crystal & symmetry & system & method & result & observed \\
\hline
gadolinium iron hydride (GdFe$_2$H$_6$) & F$\bar{4}$3m & - & HSE06 hybrid DFT & net spin moment 0.44 μ_B/atom & - \\
3R-zirconium dichloride & - & - & a calculation of effective masses (r²SCAN on HSE06+D3's structure, without spin-orbit coupling) & smallest principal effective mass of holes 0.45 m0; density of states effective mass of holes m$_{dh}$ 3.30 m0; energy separation between the highest and second-highest valence bands at the VBM k-point 3.00 eV; smallest energy separation to the next band among states near the valence band maximum 3.00 eV & - \\
lutetium cobalt carbide (LuCoC) & P4$_2$/mmc & - & r²SCAN+rVV10 & average volume per atom 14.1 Å³ per atom & - \\
CsHfF5 & Pnma & - & r2SCAN meta-GGA & crystallographic density D$_x$ 4.99 g/cc; energy relative to the most stable decomposition products 49 meV per atom; cohesive energy per atom 5.45 eV atom⁻¹ & - \\
Na$_2$HfF$_6$ (sodium hexafluorohafnate) & P4$_2$/mnm & - & r2SCAN meta-GGA & static dielectric constant κ 5.2 & - \\
YBiO$_2$Te & I4mm & - & r2SCAN meta-GGA & average volume per atom 19.7 Å³ per atom & - \\
CaMg2F6 & P-31m & - & r2SCAN meta-GGA & average volume per atom 12.5 Å³ per atom & - \\
InGa$_3$Se$_2$S$_2$ & P3m1 & - & rev-vdW-DF2 & computed minimum direct energy gap 0.84 eV & - \\
La2NiZnI & P-6m2 & - & r²SCAN with spin-orbit coupling & Fermi-surface-averaged spin splitting in r²SCAN 20 meV & - \\
ordered W$_{0.8}$Mo$_{0.2}$ & I4/m & - & DFT-LDA & inverse absorption coefficient α⁻¹ at 30.4 nm from time-dependent density functional theory 9.6 nm; inverse absorption coefficient α⁻¹ at 58.4 nm from time-dependent density functional theory 5.5 nm; reflectivity at 30.4 nm (TDDFT) 1.63 %; reflectivity at 58.4 nm (TDDFT) 45.9 % & - \\
thoreaulite (SnTa$_2$O$_6$) & - & gap: G0W0, wavelength: 589, thickness: 500 & r²SCAN+rVV10 with independent particles and G0W0's gap, at long wavelengths & static refractive index in the independent-particle approximation 2.24; long-wavelength birefringence in the independent-particle approximation 0.135 & refractive index = 2.499 (at 589 nm, greatest principal value) \\
thallium lead sulfide (TlPb$_3$S$_4$) & Cmmm & - & r2SCAN meta-GGA & crystallographic density D$_x$ 7.56 g/cc; energy relative to the most stable decomposition products 33 meV per atom; cohesive energy per atom 3.34 eV atom⁻¹; total density of states (TDOS) at E$_F$ 0.36 per eV per atom & - \\
Ir2BeGa & Fm-3m & - & r2SCAN meta-GGA & net spin moment 0.00 μ_B/atom & - \\
Sr3GaN3 & P63/m & - & Boltzmann equation in r²SCAN & average κ$_L$ (r2SCAN, 300 K) 5.2 W m-1 K-1 & - \\
cesium beryllium chloride (CsBeCl$_3$) & Amm2 & - & r²SCAN+rVV10 & ΔH$_f$ -1.99 eV atom⁻¹ & - \\
zirconium aluminum carbide (Zr$_3$AlC) & Cmcm & - & r2SCAN meta-GGA & net spin moment 0.00 μ_B/atom & - \\
ZnCl2 & Pna21 & - & r²SCAN+rVV10 & highest piezoelectric coupling k² for thickness-longitudinal vibration 3.9 %; maximum longitudinal piezoelectric strain coefficient 9.4 pC/N; maximum longitudinal piezoelectric constant e$_{33}$ 0.27 C/m²; piezoelectric voltage coefficient g$_{33}$ along the direction of its maximum 180.8 mV m/N; hydrostatic charge constant (d$_h$) 1.2 pC/N; maximum shear piezoelectric coefficient 18.8 pC/N & - \\
Li4CdP2 & Pmm2 & - & an optimally tuned hybrid (PBE-based) & tuned percentage of short-range HF exchange 25.0 %; mean-square spread of the Wannier orbital chosen for optimal tuning 2.82 Å² & - \\
PbTiO3 & R3m & - & a calculation of effective masses (r²SCAN on HSE06's structure, without spin-orbit coupling) & smallest principal effective mass of holes 0.57 m0; largest principal effective mass of holes 0.70 m0; energy separation between the highest and second-highest valence bands at the VBM k-point 1.40 eV; minimum interband spacing to the next-higher band over near-edge electron states 0.00 eV; smallest energy separation to the next band among states near the valence band maximum 1.31 eV & - \\
sodium silver antimonide (NaAg$_2$Sb) & Cmcm & - & r2SCAN meta-GGA & current spin polarisation (positive for majority spin) 0.0 % & - \\
Hg2PCl2 & C2/m & - & r²SCAN+rVV10 & crystallographic density D$_x$ 7.09 g/cc; energy relative to the most stable decomposition products -15 meV per atom; cohesive energy per atom 2.16 eV atom⁻¹ & - \\
sodium scandium sulfide (NaScS$_2$) & Fd$\bar{3}$m & - & r2SCAN meta-GGA & ΔH$_f$ -2.00 eV atom⁻¹ & - \\
potassium thallium fluoride (K$_3$TlF$_4$) & Fmm2 & - & r2SCAN meta-GGA & average volume per atom 19.7 Å³ per atom & - \\
Zn(ClO2)2 & P-1 & - & r2SCAN meta-GGA & crystallographic density D$_x$ 3.37 g/cc; energy relative to the most stable decomposition products 350 meV per atom; cohesive energy per atom 2.46 eV atom⁻¹ & - \\
KBa6Rh2As & P-3m1 & - & r2SCAN meta-GGA & crystallographic density D$_x$ 3.84 g/cc; cohesive energy per atom 3.11 eV atom⁻¹ & - \\
BaCd2P2 & P-3m1 & - & an optimally tuned hybrid (PBE-based) & tuned percentage of short-range HF exchange 18.7 %; mean-square spread of the Wannier orbital chosen for optimal tuning 4.07 Å² & - \\
barium yttrium silver telluride (BaYAgTe$_3$) & Cmcm & - & HSE06+D3 & ΔH$_f$ -1.52 eV atom⁻¹ & - \\
Rb2BaBeI6 & Cmc21 & - & r2SCAN meta-GGA & ΔH$_f$ -1.51 eV atom⁻¹ & - \\
SrMgH4 & Cmc21 & - & HSE06 hybrid DFT & average volume per atom 12.4 Å³ per atom & - \\
niobium indium carbide (Nb$_2$In$_7$C) & R3m & - & r2SCAN meta-GGA & mean absorption cross section per unit volume of a small sphere in water at wavelengths from 700 to 1350 nm 2.0 μm² per μm³; mean absorption cross section per unit volume of a small sphere in water at wavelengths from 400 to 700 nm 8.1 μm² per μm³ & - \\
alpha-magnesium diphosphate & P2$_1$/c & - & r2SCAN meta-GGA & ΔH$_f$ -2.77 eV atom⁻¹ & - \\
NaBiS$_2$ (sodium bismuth sulfide) & R$\bar{3}$m & - & HSE06 hybrid DFT & computed minimum direct energy gap 2.25 eV & NaBiS2 (alloy, Fm-3m): band gap = 1.4 eV (nanostructure, optical absorption) \\